Calculated properties

SrHfO<sub>3</sub> (space group Cmcm), +1.5% (001) biaxial strain by r2SCAN -> lattice parameter a 3.254 Å, lattice parameter b 10.97 Å, unit-cell edge length c 7.719 Å, crystallographic density D<sub>x</sub> 7.568 g/cm^3, average distance from each atom to its closest neighbor 2.180 Å, d<sub>min</sub>(Sr–first shell) 2.483 Å; vs experiment: unstrained SrHfO3 (perovskite): density = 7.74 g/cm³ (from unit-cell volume)
HfMo<sub>2</sub>Se<sub>5</sub>Te (space group Cm) by r²SCAN+rVV10 -> wavenumber of the lowest-lying optical phonon at the Brillouin zone centre (negative if imaginary) 55.24 cm⁻¹
rhombohedral BiFeO<sub>3</sub> (space group R3c), -1% uniaxial deformation along [0001] by r2SCAN -> maximum atom-resolved spin moment 3.878 μB; vs experiment: unstrained BiFeO3 (rhombohedrally distorted perovskite, R3c): ordered moment = 4.11 μB (single crystal, for Fe)
V<sub>5</sub>Mo<sub>3</sub> (space group P4/mmm) by optB86b-vdW -> mean atomic volume 13.9 Å³ per atom
CdZrSeO<sub>6</sub> (space group P312) by HSE06 -> crystallographic density D<sub>x</sub> 5.641 g/cm^3, average distance from each atom to its closest neighbor 1.888 Å, lattice parameter a 5.194 Å, unit-cell edge length c 4.771 Å, mean distance between the zirconium site and the 6 closest atoms 2.082 Å
Cs<sub>2</sub>AlF<sub>5</sub> (space group P4/mmm) by MS0 -> harmonic mean of the directional hole effective masses 4.660 m_e
BeZn<sub>4</sub>SeTe<sub>4</sub> (space group Imm2), +1.5% (001) biaxial strain by DD-r²SCANH+SOC -> calculated lowest direct band-gap energy E<sub>dir</sub> 2.438 eV
Zn<sub>3</sub>Mg<sub>3</sub>Se<sub>5</sub>Te (space group P3m1) by PET-OMAD-S (machine-learned potential) -> shear modulus (VRH average) 18.35 GPa, Young's modulus (Voigt–Reuss–Hill average) 49.10 GPa, elastic stiffness constant C<sub>11</sub> 78.72 GPa, elastic stiffness constant C<sub>12</sub> 36.50 GPa, elastic stiffness constant C<sub>13</sub> 33.04 GPa, elastic stiffness constant C<sub>33</sub> 91.15 GPa
Cd<sub>2</sub>MgSe<sub>3</sub> (space group Imm2) by r2SCAN -> crystallographic density D<sub>x</sub> 4.814 g/cm^3, average distance from each atom to its closest neighbor 2.601 Å, lattice parameter a 4.298 Å, lattice parameter b 12.87 Å, unit-cell edge length c 6.061 Å, mean distance between the magnesium site and the 4 closest atoms 2.575 Å
CsAuSe (space group Cmcm) by vdW-DF-C09 -> harmonic mean of the directional hole effective masses 0.854 m_e
Cu<sub>5</sub>In (space group C2/m), +1.5% (001) biaxial strain by r2SCAN -> largest Cu–ligand distance in the first coordination shell 2.965 Å, ε<sub>⊥</sub> (normal to the (001) plane) -1.246 %
HfNbRh6 (space group P4/mmm) by PET-OMat-S (machine-learned potential) -> wavenumber of the lowest-lying optical phonon at the Brillouin zone centre (negative if imaginary) 114.5 cm⁻¹
Zn<sub>2</sub>Sn<sub>2</sub>Sb<sub>3</sub>P (space group C2) by PBEsol -> shear modulus (VRH average) 26.71 GPa, Young's modulus (Voigt–Reuss–Hill average) 68.43 GPa, highest zone-center phonon frequency of the computed cell 319.9 cm⁻¹, enthalpy of mixing ΔH<sub>mix</sub> from the I-42d end members ZnSnP<sub>2</sub> and ZnSnSb<sub>2</sub> 17.96 meV per atom, Poisson's ratio ν<sub>H</sub> in the Hill approximation 0.281, longitudinal acoustic velocity (polycrystalline average) 3.974 km/s
Ti<sub>2</sub>TaAl<sub>9</sub> (space group Fmmm) by PET-OMat-S (machine-learned potential) -> mean atomic volume 15.9 Å³ per atom
Sr<sub>2</sub>AgAuCo<sub>2</sub>Si<sub>4</sub> (space group C222) by PBEsol+SOC -> magnetic moment 0.23 μ_B/atom
Al3B2As5 (space group Imm2), +1.5% biaxial strain in the (100) plane by PBEsol (remark: without LO-TO splitting) -> ω<sub>max</sub>(Γ) 581 cm⁻¹
Pd4InGa3Sn4 (space group P-43m) by PET-OMat-S (machine-learned potential) -> ΔH<sub>f</sub> -0.41 eV/atom
KNaCdS<sub>2</sub> (space group P2/c), fixed KAgCdS<sub>2</sub> cell by LDA -> calculated lowest direct band-gap energy E<sub>dir</sub> 1.532 eV
LaYCu2O6 (space group R32) by LDA -> ΔH<sub>f</sub> -2.29 eV/atom
CsRbLi<sub>2</sub>I<sub>4</sub> (space group Imm2) by vdW-DF -> ΔH<sub>f</sub> -1.90 eV/atom
Na2LiN9 (space group C2/m) by PBEsol -> mean atomic volume 13.1 Å³ per atom
Lu<sub>2</sub>Si<sub>2</sub>O<sub>7</sub> (space group C2/m), +1.5% (100) biaxial strain by r2SCAN -> energy relative to the unstrained structure 3.963 meV per atom, ⟨σ<sub>∥</sub>⟩ (tension positive) 3.371 GPa
HfZrRe4 (space group F-43m) by HSE06 -> ΔH<sub>f</sub> -0.39 eV/atom
EuCa<sub>3</sub>Zn<sub>2</sub> (space group P4mm) by HSE06 -> ΔH<sub>f</sub> -0.14 eV/atom